{"compound": "Pb3Ge3Si2", "space_group": "Pmm2", "system": "with the lattice vectors of Sn3Ge3Si2", "method": "GGA-PBEsol", "electronic density of states near the Fermi level (within about 0.2 eV) [states/eV per atom]": 0.150}
{"compound": "Mn3Ge", "space_group": "P63/mmc", "method": "GGA-PBEsol", "formation enthalpy [eV atom⁻¹]": -0.09}
{"compound": "ErAuCu4", "space_group": "F-43m", "method": "GGA-PBEsol", "electronic density of states near the Fermi level (within about 0.2 eV) [states/eV per atom]": 1.389, "spin polarisation of the electronic states near the Fermi level [%]": -56.52, "largest local spin magnetic moment μ_spin [μ_B]": 2.594}
{"compound": "Pb2CdI6", "space_group": "P-31m", "system": "at p = 1.5 GPa", "method": "LDA", "remark": "without LO-TO splitting", "highest-frequency Γ mode without LO–TO splitting [cm⁻¹]": 137}
{"compound": "ZrNbV4", "space_group": "F-43m", "method": "rVV10", "electronic density of states near the Fermi level (within about 0.2 eV) [states/eV per atom]": 1.806}
{"compound": "Au3Ni2In", "space_group": "P-6m2", "method": "GGA-PBEsol", "lowest optical phonon frequency at Γ (imaginary shown as negative) [cm⁻¹]": 35.69}
{"compound": "SnNb2O6", "space_group": "C2/c", "method": "LDA", "calculated bandgap [eV]": 1.69, "experimental value": "optical gap 2.33 eV (roughly, with about 2.45 eV in most powders from a flux, at an unstated temperature, by diffuse reflectance)"}
{"compound": "Rh2Ga2Sn", "space_group": "P-3m1", "method": "HSE", "lowest optical phonon frequency at Γ (imaginary shown as negative) [cm⁻¹]": 99.54}
{"compound": "SnSi3", "space_group": "R3m", "method": "HSE", "calculated Eg^dir [eV]": 0.959}
{"compound": "CaHfO3", "space_group": "R-3c", "method": "PET-MAD-S 1.6 (machine-learned potential)", "ΔE relative to Imma [meV atom⁻¹]": 6.29}
{"compound": "CdZn2In2O6", "space_group": "R3m", "system": "-3% biaxial strain parallel to (11-20)", "method": "SevenNet-0 (machine-learned potential)", "lowest optical phonon frequency at Γ (imaginary shown as negative) [cm⁻¹]": 40.39}
{"compound": "Mg2Cd3S5", "space_group": "R-3m", "method": "HSE", "V/N [A^3/atom]": 19.2}
{"compound": "In2GaAlSe4", "space_group": "C2", "system": "+3% biaxial strain in the (001) plane", "method": "r²SCAN", "lowest optical phonon frequency at Γ (imaginary shown as negative) [cm⁻¹]": 21.51, "mean clamped-ion dielectric constant": 8.219, "directionally averaged long-wavelength refractive index": 2.867}
{"compound": "CaNiC2", "space_group": "Amm2", "method": "r²SCAN", "theoretical density [g cm⁻³]": 4.074, "average nearest-neighbor distance [Å]": 1.828, "unit-cell edge length a [Å]": 3.680, "b [Å]": 4.524, "cell parameter along the c axis [Å]": 6.011, "mean distance d_avg of the 14 nearest atoms from the Ca site [Å]": 2.818}
{"compound": "MgZn3Y2Si4", "space_group": "Fmmm", "method": "HSE", "bulk modulus K [GPa]": 86}
{"compound": "HfV3C4", "space_group": "Pmm2", "method": "GGA-PBEsol", "bulk modulus K [GPa]": 205}
{"compound": "WRuPtNi", "space_group": "Pmmm", "method": "WC", "remark": "doubtful: it includes the strain energy of another functional's geometry", "formation energy referenced to the P4/mmm phases of WRu2Ni and WPt2Ni [meV atom⁻¹]": -75.95}
{"compound": "BaSrLaTaO6", "space_group": "R3", "method": "MS1", "reciprocal of the direction-averaged inverse hole effective mass [m0]": 2.106, "formation energy referenced to the R-3 phases of Ba2LaTaO6 and Sr2LaTaO6 [meV atom⁻¹]": 3.955}
{"compound": "RbSnSb", "space_group": "P3m1", "method": "r²SCAN", "formation enthalpy [eV atom⁻¹]": -0.42}
{"compound": "CoSn2", "space_group": "I4/mcm", "method": "r2SCAN+rVV10", "V/N [A^3/atom]": 17.8, "experimental value": "volume 18.42 Å³/atom (diffraction)"}
{"compound": "HgBe3S2Se2", "space_group": "Pmm2", "system": "(001) in-plane biaxial strain of +1.6%, no out-of-plane cell relaxation", "method": "GW (G₀W₀@PBE)", "calculated bandgap [eV]": 2.40}
{"compound": "Mo2Co3Ag", "space_group": "P-6m2", "system": "on the lattice of Mo2Co3Ni", "method": "HSE12", "net magnetic moment μ [μB per atom]": 1.20}
{"compound": "Rb2NaZnF6", "space_group": "Fm-3m", "method": "HSE", "formation enthalpy [eV atom⁻¹]": -2.39}
{"compound": "BaSrLa4Ca2O10", "space_group": "I422", "method": "r2SCAN+D3(BJ)-ATM", "V/N [A^3/atom]": 16.3}
{"compound": "RhPt5", "space_group": "Cmmm", "method": "GGA-PBEsol", "electronic density of states near the Fermi level (within about 0.2 eV) [states/eV per atom]": 1.819, "Hill-averaged shear modulus GH [GPa]": 85.48, "modulus of elasticity (Hill average) [GPa]": 233.5, "Voigt-Reuss-Hill Poisson ratio ν_VRH": 0.365, "polycrystalline longitudinal sound velocity [km/s]": 4.469, "transverse elastic wave velocity in the polycrystal [km/s]": 2.057}
{"compound": "La2IrAg", "space_group": "P4/mmm", "method": "HSE", "ΘD (elastic) [K]": 188.7}
{"compound": "Pt2CoAl3", "space_group": "P4/mmm", "method": "LDA", "V/N [A^3/atom]": 13.0}
{"compound": "ScAuCu", "space_group": "Cmcm", "method": "GGA-PBEsol", "polycrystalline longitudinal sound velocity [km/s]": 4.293, "transverse elastic wave velocity in the polycrystal [km/s]": 2.115, "ΘD (elastic) [K]": 275.7}
{"compound": "CuAs3O8", "space_group": "C2/m", "method": "LDA", "remark": "doubtful: the gap is so narrow that the bands may be crossed or inverted", "calculated bandgap [eV]": 0.09}
{"compound": "Cu2ZnSnSe4", "space_group": "I-42m", "method": "HSE", "calculated bandgap [eV]": 0.61, "experimental value": "Cu2ZnSnSe4 (I-4): band gap 1.04 eV"}
{"compound": "Pb2AlTaO6", "space_group": "Fm-3m", "method": "LDA", "remark": "doubtful: it includes the strain energy of another functional's geometry", "formation enthalpy [eV atom⁻¹]": -2.74}
{"compound": "LaTeF", "space_group": "P63/mmc", "method": "TASK", "calculated bandgap [eV]": 1.90}